{"compound": "Ba2SnBi2", "space_group": "Cmc21", "system": "(100) surface plane, thickness t = 9.4 Å", "method": "HSE", "theoretical E_g^dir [eV]": 0.855}
{"compound": "Ga4AlP3As2", "space_group": "R3m", "system": "(11-20) surface plane, thickness t = 3.9 Å", "method": "HISS+SOC", "theoretical E_g^dir [eV]": 3.037}
{"compound": "BaCuAs", "space_group": "P213", "system": "(001) surface plane, thickness t = 6.6 Å", "method": "HSEsol", "theoretical E_g^dir [eV]": 1.718}
{"compound": "Zr2TiS4Se2", "space_group": "Cm", "system": "2D slab, 1-layer", "method": "rVV10", "theoretical E_g^dir [eV]": 0.595}
{"compound": "Zr2TiS6", "space_group": "C2/m", "system": "2D slab, 2L", "method": "r2SCAN-L", "theoretical E_g^dir [eV]": 0.856}
{"compound": "Ga3B2NP4", "space_group": "R3m", "method": "HISS+SOC", "theoretical E_g^dir [eV]": 0.801, "hole effective mass (harmonic mean over directions) [m₀]": 0.311}
{"compound": "CaOCl", "space_group": "C2/m", "method": "v2-sregTM", "theoretical E_g^dir [eV]": 3.479}
{"compound": "CaZnOS", "space_group": "P63mc", "system": "(11-20) surface, 3.7 Å film", "method": "HSE", "theoretical E_g^dir [eV]": 4.258, "lab value": "bulk CaZnOS (P63mc): band gap 4.27 eV (powder, diffuse reflectance)"}
{"compound": "CdSe (cadmium selenide)", "space_group": "Pmmn", "system": "(100) surface plane, thickness t = 8.6 Å", "method": "HISS", "theoretical E_g^dir [eV]": 2.583, "lab value": "bulk CdSe (hexagonal, P63mc): band gap 1.7 eV"}
{"compound": "CaCO3-IIIb", "space_group": "P-1", "method": "HSE", "theoretical E_g^dir [eV]": 7.043}
{"compound": "PbTi2O5", "space_group": "Pmmn", "system": "(100) surface plane, thickness t = 3.7 Å", "method": "HSE", "theoretical E_g^dir [eV]": 5.146}
{"compound": "BaAg2SiSe2Te2", "space_group": "C2", "system": "(100) surface, 3.7 Å film", "method": "TASK", "theoretical E_g^dir [eV]": 3.172}
{"compound": "MgCdTe2", "space_group": "Pmn21", "system": "(100) surface plane, thickness t = 11.4 Å", "method": "vdW-DF3-opt1", "theoretical E_g^dir [eV]": 1.914}
{"compound": "Cs2K2HgSb2", "space_group": "R-3m", "system": "(11-20) surface, 15.2 Å film", "method": "PBEsol+D3(BJ)", "theoretical E_g^dir [eV]": 0.542}
{"compound": "Ga2Al2NP3", "space_group": "Cm", "system": "(010) surface, 7.3 Å film", "method": "HISS", "theoretical E_g^dir [eV]": 2.791}
{"compound": "Rb4GaI5", "space_group": "I4", "system": "(100) surface plane, thickness t = 5.6 Å", "method": "HSE", "theoretical E_g^dir [eV]": 3.613}
{"compound": "Hf4TiSSe9", "space_group": "Cm", "method": "HSE06+D3", "theoretical E_g^dir [eV]": 0.943}
{"compound": "ScBiO3", "space_group": "P21/c", "system": "(100) surface plane, thickness t = 13.0 Å", "method": "HSEsol+SOC", "theoretical E_g^dir [eV]": 3.892}
{"compound": "GaAlSb2", "space_group": "I-42d", "system": "(110) surface plane, thickness t = 13.0 Å", "method": "HSE", "theoretical E_g^dir [eV]": 1.577}
{"compound": "Li2O", "space_group": "Fm-3m", "system": "(311) surface, 9.7 Å film", "method": "HSE", "theoretical E_g^dir [eV]": 4.098}
{"compound": "GaAl4AsSb4", "space_group": "Imm2", "system": "(100) surface plane, thickness t = 8.6 Å", "method": "HSE", "theoretical E_g^dir [eV]": 1.434}
{"compound": "Li6AsSb", "space_group": "P-6m2", "system": "(11-20) surface plane, thickness t = 11.2 Å", "method": "HSE", "theoretical E_g^dir [eV]": 1.328}
{"compound": "RbTlS", "space_group": "C2/m", "system": "(110) surface, 4.2 Å film", "method": "GGA-PBEsol", "theoretical E_g^dir [eV]": 1.821}
{"compound": "SrHOBr", "space_group": "P63mc", "system": "(11-20) surface plane, thickness t = 6.2 Å", "method": "HISS", "theoretical E_g^dir [eV]": 5.967}
{"compound": "In3Al2PAs4", "space_group": "Imm2", "method": "r²SCAN", "theoretical E_g^dir [eV]": 1.076}
{"compound": "Sr2SbSnP", "space_group": "P21/m", "system": "(010) surface plane, thickness t = 13.2 Å", "method": "optB88-vdW", "theoretical E_g^dir [eV]": 0.554}
{"compound": "Sc2S3 (scandium sesquisulfide)", "space_group": "P-3m1", "system": "2D slab, 2L", "method": "GW (G0W0@r2SCAN)", "theoretical E_g^dir [eV]": 4.158, "lab value": "bulk Sc2S3 (Fddd): band gap 2.8 eV"}
{"compound": "CsCdTlCl6", "space_group": "P312", "system": "(11-20) surface plane, thickness t = 13.6 Å", "method": "r2SCAN+D3(BJ)-ATM", "theoretical E_g^dir [eV]": 2.363}
{"compound": "Ga4AlP3Sb2", "space_group": "Cm", "system": "(010) surface plane, thickness t = 8.1 Å", "method": "r²SCAN", "theoretical E_g^dir [eV]": 1.416}
{"compound": "BaZrN2", "system": "(100)-oriented film, thickness: approx. 10 Å", "method": "sX-LDA", "theoretical E_g^dir [eV]": 1.704}
{"compound": "BaAg2GeS4", "space_group": "I222", "system": "(001) surface plane, thickness t = 8.0 Å", "method": "LDA", "theoretical E_g^dir [eV]": 1.625}
{"compound": "BaCu2Se2", "space_group": "Pnma", "system": "(001) surface, 10.6 Å film", "method": "HSE12s", "theoretical E_g^dir [eV]": 1.577, "lab value": "bulk BaCu2Se2 (Pnma): band gap 1.8 eV (powder, 295 K, diffuse reflectance)"}